Q: What does PET-OMat-S (machine-learned potential) give for CoIr₂Ni₅Si₈ (space group Pm)?
A: The volume per atom is 13 Å^3/atom.

Q: What does PET-OMAD-S (machine-learned potential) give for Ru₂N (space group R-3m)?
A: The volume per atom is 11 Å^3/atom.

Task: estimate the MACE-MPA-0 (machine-learned potential) result for Ti₂RuFe (space group P4/mmm).
Answer: volume per atom 14 Å^3/atom

Task: estimate the DFT-PBEsol result for GaBSb₂ (space group R3m) (external pressure of 3 GPa).
Answer: volume per atom 22 Å^3/atom

Task: estimate the rigid-ion Morse (force field) result for Ruddlesden–Popper Sr3Ti2O7 (space group I4/mmm).
Answer: volume per atom 13 Å^3/atom
Experiment gives Sr3Ti2O7 (I4/mmm) a volume of 12.92 Å³/atom (diffraction).

Task: estimate the DFT-PBE result for SnGeO4 (space group F-43m).
Answer: volume per atom 25 Å^3/atom

Task: estimate the DFT-PBEsol result for Pb₅S₄Te (space group I-4m2).
Answer: volume per atom 37 Å^3/atom

Q: What does PET-OMat-S (machine-learned potential) give for WP (space group P-6m2)?
A: The volume per atom is 15 Å^3/atom.
In experiments on WP (Pnma), the volume is 14.39 Å³/atom (diffraction).

Q: What does DFT-PBE give for Cd₂SSe (space group P3m1) ((10-10) plane strained biaxially by +2.4%)?
A: The volume per atom is 29 Å^3/atom.

Task: estimate the DFT-PBEsol result for Be2Ge (space group Fm-3m) (+0.75% biaxial strain in the (110) plane).
Answer: volume per atom 13 Å^3/atom

Q: What does PET-OMat-S (machine-learned potential) give for In2S3 (space group R-3c)?
A: The volume per atom is 23 Å^3/atom.
When it is measured, the volume is 21.83 Å³/atom (diffraction).

Task: estimate the DFT-PBEsol result for Mn2OS (space group R-3m) (no spin).
Answer: volume per atom 10 Å^3/atom

Q: What does rVV10 give for Au5HBr4 (space group I4/mmm)?
A: The volume per atom is 27 Å^3/atom.

Task: estimate the DFT-r2SCAN result for cubic V₃Si ((111) plane strained biaxially by -3%).
Answer: volume per atom 12 Å^3/atom
When unstrained V3Si (Pm-3n) is measured, the volume is 13.30 Å³/atom (diffraction).

Q: What does DFT-PBEsol give for MnP-type PtGe (space group Pnma) ((001) plane strained biaxially by -0.5%)?
A: The volume per atom is 16 Å^3/atom.
Experiment gives unstrained PtGe (Pnma) a volume of 16.14 Å³/atom (diffraction).

Q: What does DFT-PBE give for CO2 (space group P6322)?
A: The volume per atom is 9 Å^3/atom.
Experiment gives CO2 (Pa-3) a volume of 14.82 Å³/atom (150 K, diffraction).

Q: What does DFT-PBEsol give for WNb₂Mo₃Co₇ (space group R3m) ((11-20) plane strained biaxially by +1.5%)?
A: The volume per atom is 13 Å^3/atom.

Task: estimate the SevenNet-0 (machine-learned potential) result for Ga₄SbP₃As₂ (space group Cm) ((001) plane strained biaxially by +2%) (remark: doubtful: it relaxed to a cell whose proportions differ from the given one's by over 8%).
Answer: volume per atom 24 Å^3/atom

Q: What does DFT-PBEsol give for BaCa₃O₄ (space group C2/m)?
A: The volume per atom is 16 Å^3/atom.

Q: What does DFT-r2SCAN give for IrCu₂Al₃ (space group Fmm2) (external pressure of 1.5 GPa)?
A: The volume per atom is 14 Å^3/atom.

Q: What does DFT-r2SCAN give for PaCl₄ (space group I4₁/amd)?
A: The volume per atom is 27 Å^3/atom.
Measurements on it find a volume of 26.25 Å³/atom (diffraction).

Task: estimate the PBE+U result for MgMn₇Cr₄O₁₆ (space group C2).
Answer: volume per atom 11 Å^3/atom

Task: estimate the PBE+D3(BJ) result for TaSnSe₄ (space group P2/m) ([001] axis strained uniaxially by +3%).
Answer: volume per atom 24 Å^3/atom

Q: What does DFT-r2SCAN give for HfTi₃VN₅ (space group Cm) ((100) plane strained biaxially by -1%)?
A: The volume per atom is 10 Å^3/atom.